Simulation summary

Compound; Space group; Theory; Volume [Å³/atom]; experiment
Eu2PO3N; Cmc21; r2SCAN+rVV10; 14.4; -
LaGa2; P6/mmm; PBEsol; 23.1; volume = 23.72 Å³/atom (293 K, diffraction)
Mn3Rh3S8; R-3m; r2SCAN+rVV10; 17.8; -
SrYCuCoO5; P4mm; r2SCAN+rVV10; 12.0; -
YNi2B2; C2/c; r²SCAN; 12.0; -
BaFe2O4 (barium monoferrite); P6322; r²SCAN; 16.1; BaFe2O4 (Cmc21): volume = 15.47 Å³/atom (diffraction)
LiTbNiSb2; P4/nmm; r²SCAN; 21.2; -
ScF3 (scandium fluoride); R-3c; r²SCAN; 16.0; ScF3 (Pm-3m): volume = 16.15 Å³/atom (300 K, diffraction)
RbKCrBr4; P21; r2SCAN+rVV10; 32.7; -
GdLuO2Se; Cmce; r²SCAN; 17.4; -
C3O3N3Br3; Fmm2; rev-vdW-DF2; 17.5; -
NH2S3Cl4; P1; r2SCAN+D4; 22.2; -